Calculated properties

At the HSE06 level, TlNiGaF6 in P312 shows a max. atomic spin moment m_s of 1.790 Bohr magnetons.
At the PBEsol level, CsGdO2 in P6_3/mmc (+1.5% biaxial strain parallel to (0001)) shows a max. atomic spin moment m_s of 6.772 Bohr magnetons, a total energy per atom referenced to zero strain of 5.104 meV/atom and a mean biaxial stress (tension positive) of 3.072 GPa.
At the HSE06 level, RbKMoCl4Br2 in C2 shows a max. atomic spin moment m_s of 1.528 Bohr magnetons.
At the PBEsol level, MgMn2SiO6 in R3 (remark: not the ground state) shows a max. atomic spin moment m_s of 4.237 Bohr magnetons.
According to r2SCAN+rVV10, α-MnMoO4-type CrVO4 in C2/m has a max. atomic spin moment m_s of 2.777 Bohr magnetons. Experimentally, CrVO4 (Cmcm) has an ordered moment of 2.1 μB (powder, for Cr, 4.2 K, low-resolution neutron diffraction).
According to LDA, PtCo2Ni2Al5 in R3m (remark: doubtful) has a max. atomic spin moment m_s of 0.001 Bohr magnetons.
At the HSE06 level, Ca2MnS3 in C2/m (at 2 GPa) shows a max. atomic spin moment m_s of 4.419 Bohr magnetons.
At the HSE06 level, Ti2Cu3 in I4/mmm (+1% biaxial strain parallel to (001)) (remark: doubtful: the k-mesh, or the interpolation on it, may be too coarse) shows a max. atomic spin moment m_s of 0.615 Bohr magnetons.